| Crystal | Space group | Case | measured | Theory | Remark | Result |
|---|---|---|---|---|---|---|
| Ga₃InN₄ | No. 156 | ε_[0001] = -1%, uniaxial | - | DFT (PBEsol) | - | average electron effective mass 0.12 m₀ |
| Ge₂PbSi | No. 25 | at the lattice parameters of SnSiGe₂ | - | DFT-LDA | doubtful | electronic density of states near the Fermi level (within about 0.2 eV) 0.058 states/eV per atom |
| La₂Sb | No. 139 | under biaxial strain of -1% in the (001) plane | unstrained La2Sb (I4/mmm): volume 32.32 Å³/atom (diffraction) | DFT (PBE) | - | volume per atom 32.4 Å^3/atom |
| MnP-type PdSi | No. 62 | under biaxial strain of +0.75% in the (001) plane | - | PET-OMat-S (machine-learned potential) | - | strain energy 0.920 meV/atom; half-trace of the in-plane stress tensor (compression negative) 1.334 GPa |
| GeLi₈O₆ | No. 148 | - | - | GLLB-SC | - | average electron effective mass 0.72 m₀ |
| B2 AuZn | - | under biaxial strain of -3.6% in the (001) plane | - | DFT (PBEsol) | - | crystal density 14.22 g/cm³; average nearest-neighbor distance 2.718 Å; distance from zinc to the closest atom in its first coordination shell 2.718 Å; maximum first-shell Zn–neighbour separation r_max 2.718 Å; ε⊥ (normal to the (001) plane) 7.596 % |
| GeO₈Si₃ | No. 5 | at a pressure of 9 GPa | - | SevenNet-l3i5 (machine-learned potential) | - | volume per atom 11.6 Å^3/atom |
| F₈GeSn | No. 12 | - | - | PET-MAD-S 1.6+D3(BJ) (machine-learned potential) | - | bulk modulus B 54 GPa |
| Na3Li2F5 | R-3m | - | - | SevenNet-l3i5 (machine-learned potential) | - | formation energy -2.81 eV atom⁻¹ |
| CoNiSi₂ | No. 123 | under biaxial strain of -2.4% in the (100) plane | - | DFT (PBEsol) | without LO-TO splitting | highest Γ-point phonon frequency 406 1/cm |
| 1T-HfSe₂ | - | - | - | PBE+D3(BJ) | without LO-TO splitting | highest Γ-point phonon frequency 220 1/cm |
| HfZr2TiN4 | Pmm2 | +1.5% uniaxial strain along [100] | - | PET-MAD-S 1.6 (machine-learned potential) | - | strain energy 2.348 meV/atom; uniaxial tensile stress (negative in compression) 4.379 GPa |
| corundum-type Ga₂O₃ | - | - | smallest direct gap 5.32 eV (corundum) | GW (G0W0 from PBE) | - | calculated minimum direct energy gap 4.753 eV |
| N₅NbTi₂Zr₂ | No. 71 | - | - | SevenNet-l3i5 (machine-learned potential) | - | volume per atom 11.0 Å^3/atom |
| Hf₂O₈ScTa | No. 82 | under biaxial strain of +1% in the (001) plane | - | DFT (PBEsol) | doubtful | hole eff. mass (directional harmonic avg.) 1.740 m₀ |
| GeHfO₈TiZr | No. 82 | ε_[001] = +0.75%, uniaxial | - | DFT (PBEsol) | - | volume per atom 10.5 Å^3/atom |
| O₃SnZr | No. 160 | under biaxial strain of +0.5% in the (0001) plane | - | PBE+D3(BJ)-ATM | - | strain energy 0.607 meV/atom; half-trace of the in-plane stress tensor (compression negative) 1.312 GPa |
| rock-salt NTi | No. 225 | ε_[001] = +1%, uniaxial | unstrained NTi (cubic (fcc), Fm-3m): density 5.4 g/cm³ | DFT-LDA | - | crystal density 5.606 g/cm³; average nearest-neighbor distance 2.084 Å; distance from titanium to the closest atom in its first coordination shell 2.084 Å; maximum first-shell Ti–neighbour separation r_max 2.109 Å; mean ε_trans -0.181 % |
| Ge₂SiSn | No. 156 | under biaxial strain of +0.75% in the (0001) plane | - | DFT (PBEsol) | - | strain energy 1.179 meV/atom; half-trace of the in-plane stress tensor (compression negative) 1.131 GPa |
| C | Fmmm | - | - | rev-vdW-DF2 | - | softest optical mode frequency at q = 0 (negative if unstable) 855.2 1/cm |
| B4 OZn | - | - | - | MACE-MPA-0 (machine-learned potential) | - | softest optical mode frequency at q = 0 (negative if unstable) 92.88 1/cm |
| AgAuPd₆Sn₄ | No. 164 | at a pressure of 6 GPa | - | DFT (PBE) | - | lattice parameter a 4.563 Å; cell length c 11.35 Å; crystal density 11.51 g/cm³; average nearest-neighbor distance 2.721 Å; distance from silver to the closest atom in its first coordination shell 2.820 Å; maximum first-shell Ag–neighbour separation r_max 3.100 Å |
| RuTi | No. 221 | at the lattice parameters of ZrRu | - | PET-OMat-S (machine-learned potential) | - | isotropic aggregate VP 4.932 km s⁻¹; shear sound speed (polycrystalline) 2.968 km s⁻¹; θD from elastic constants 376.4 K |
| CCrNTi | No. 123 | - | - | PET-OMat-S (machine-learned potential) | not the ground state | elastic constant C44 111.5 GPa; νH 0.241; isotropic aggregate VP 8.320 km s⁻¹; shear sound speed (polycrystalline) 4.861 km s⁻¹; θD from elastic constants 757.4 K |
| I₆Na₃Sc | No. 225 | - | - | SevenNet-0 (machine-learned potential) | - | formation energy -1.23 eV atom⁻¹ |
| In₄SSeTe₂ | - | 2D slab, uniaxially strained by -1.5% along a shortest lattice vector | - | DFT (PBE) | doubtful | EA 4.25 eV |
| hexagonal Na₃Sb | - | ε_[11̄00] = +3%, uniaxial | - | vdW-DF-cx | - | strain energy 2.629 meV/atom; uniaxial tensile stress (negative in compression) 0.942 GPa |
| Ag₃InO₂ | No. 67 | - | - | r2SCAN meta-GGA | - | electronic density of states near the Fermi level (within about 0.4 eV) 0.106 states/eV per atom |
| Ge₂HfO₈Zr | No. 3 | - | - | mBJ | - | hole eff. mass (directional harmonic avg.) 1.971 m₀ |
| LiN₃Si₂ | No. 36 | +1.12% [100]/[001] shear strain | - | DFT-LDA | - | average nearest-neighbor distance 1.761 Å; distance from lithium to the closest atom in its first coordination shell 2.028 Å; maximum first-shell Li–neighbour separation r_max 2.169 Å |
| Ba₂O₆RuTi | No. 123 | - | - | MACE-MPA-0 (machine-learned potential) | - | softest optical mode frequency at q = 0 (negative if unstable) -192.9 1/cm |
| AlBN₂ | No. 160 | under biaxial strain of +1% in the (0001) plane | - | r2SCAN meta-GGA | - | average electron effective mass 0.42 m₀ |